GGA-PBEsol gives NbP (niobium phosphide) (P6$_{3}$/mmc) (wurtzite input cell) a mean density of states in a window of roughly ±0.2 eV centred on E$_{F}$ of 0.497 states/eV per atom, a shear modulus (VRH average) of 41.48 GPa, a Young's modulus (Voigt–Reuss–Hill average) of 113.8 GPa, an E − E(I41md) of 522.7 meV per atom and a Voigt-Reuss-Hill Poisson ratio ν$_{VRH}$ of 0.371.

r²SCAN predicts that InGa$_{4}$Al$_{3}$N$_{8}$ (Cm) (uniaxially strained by +3% along [001]) has an electron band mass of 0.20 m_e.

GGA-PBEsol gives rutile titanium dioxide (P4$_{2}$/mnm) (+5.4% [110]/[001] shear strain) (remark: without LO-TO splitting) a highest optical phonon frequency at Γ of 797 cm^-1. Measurements on unstrained TiO2 (rutile, P42/mnm) find a highest zone-centre phonon of 826 cm⁻¹ (Raman).

PW91 predicts that La$_{4}$Se$_{3}$S$_{2}$O$_{2}$ (Amm2) (remark: without LO-TO splitting) has a highest optical phonon frequency at Γ of 396 cm^-1.

r²SCAN gives Ir$_{2}$B$_{3}$ (C2/m) a shortest B–X distance (X in the first shell) of 1.814 Å and a maximum first-shell B–neighbour separation r$_{max}$ of 2.264 Å.

GGA-PBE predicts that Hg$_{2}$CdTe$_{3}$ (C2) (ε$_{biax}$ = -1.2% in the (001) plane) has a theoretical band gap of 0.65 eV.

PBE+D3(BJ) gives MgSiN$_{2}$ (magnesium silicon nitride) (R3m) a theoretical E$_{g}$ (direct) of 1.588 eV. Experiment gives MgSiN2 (Pna21) a smallest direct gap of 6.35 eV (film, optical transmittance).

r²SCAN gives BaSc$_{2}$TiO$_{6}$ (R32) a theoretical E$_{g}$ (direct) of 2.522 eV.

HSE06@PBE gives GeSi$_{2}$N$_{4}$ (P2$_{1}$/m) (ε$_{biax}$ = +3% in the (001) plane) a theoretical E$_{g}$ (direct) of 5.070 eV.

TASK predicts that TiGeO$_{4}$ (Cmmm) has a theoretical band gap of 2.15 eV.

GW (G0W0@PBE) predicts that GaAl$_{3}$N$_{4}$ (P3m1) has a theoretical band gap of 4.84 eV. Experiment gives Al0.75Ga0.25N (alloy, wurtzite, P63mc) a band gap of 5.25 eV (film, 300 K, deep-UV photoluminescence).

GGA-PBE gives La$_{2}$Ga$_{2}$P$_{2}$SbAs (Pmm2) a formation enthalpy of -0.46 eV/atom.

DFT-LDA gives Sc3AlN4 (P-43m) an average high-frequency dielectric constant of 6.354, a long-wavelength index of refraction (isotropic average) of 2.521 and a birefringence n$_{∥}$ − n$_{⊥}$ relative to the optic axis of 0.000.

GGA-PBEsol gives Cs$_{2}$InSbBr$_{6}$ (Fm-3m) a theoretical band gap of 0.00 eV.

GGA-PBE predicts that a 2D form of SnO (tin monoxide) has an E$_{vac}$ − E$_{VBM}$ of 5.19 eV.

rev-vdW-DF2 predicts that SnReSe$_{4}$ (P2/m) (pressure: 0.5 GPa) has a mean density of states in a window of roughly ±0.2 eV centred on E$_{F}$ of 0.651 states/eV per atom and a max. atomic spin moment m$_{s}$ of 0.000 μ_B.

GGA-PBEsol predicts that CsSb$_{4}$F$_{13}$ (I-4) has an electron band mass of 1.83 m_e.

GGA-PBE gives SiGe (Cm) ((010)-plane biaxial strain: +1.6%, cell clamped out of plane) a lowest q = 0 optical phonon frequency ν$_{opt}$ (minus sign if imaginary) of 90.45 cm^-1.

rSCAN gives La2FeAlO6 (P4/mmm) (at 6 GPa) (remark: doubtful) a max. atomic spin moment m$_{s}$ of 3.855 μ_B.

r²SCAN gives ferroelectric lithium niobate (R3c) a directional harmonic mean hole mass ⟨1/m$_{h}$*⟩⁻¹ of 1.922 m_e, a shear modulus (VRH average) of 67.24 GPa, a Young's modulus (Voigt–Reuss–Hill average) of 169.2 GPa, a single-crystal elastic constant C11 of 206.6 GPa, a single-crystal elastic constant C12 of 61.66 GPa and a single-crystal elastic constant C13 of 68.75 GPa. Experimentally, it has a shear modulus of 68 GPa, a Young's modulus of 170 GPa, a C11 of 203 GPa (trigonal, 298 K), a C12 of 53 GPa (single crystal, constant field) and a C13 of 75 GPa (single crystal).

GGA-PBE predicts that W3MoO12 (P4mm) (at 4 GPa) (remark: doubtful) has a directional harmonic mean hole mass ⟨1/m$_{h}$*⟩⁻¹ of 1.647 m_e.

GGA-PBE gives TiF (titanium monofluoride) (P6$_{3}$/mmc) (pressure: 10 GPa) a mean density of states in a window of roughly ±0.2 eV centred on E$_{F}$ of 0.953 states/eV per atom.

r²SCAN gives Cu3Au-type Pt$_{3}$In a single-crystal elastic constant C44 of 89.38 GPa, a Voigt-Reuss-Hill Poisson ratio ν$_{VRH}$ of 0.354, a longitudinal sound velocity v$_{l}$ (polycrystalline) of 4.196 km/s, a v$_{t}$ (polycrystal) of 1.992 km/s and a Debye characteristic temperature from elastic data of 263.6 K. As measured, it has a Debye temperature of 272 K (Cu3Au type, calorimetric, extrapolated to 0 K).

GFN1-xTB (tight binding) predicts that AgCl (silver chloride) (P6$_{3}$/mmc) has a cell volume per atom of 25.9 Å^3/atom. Experiment gives AgCl (Fm-3m) a volume of 21.33 Å³/atom (diffraction).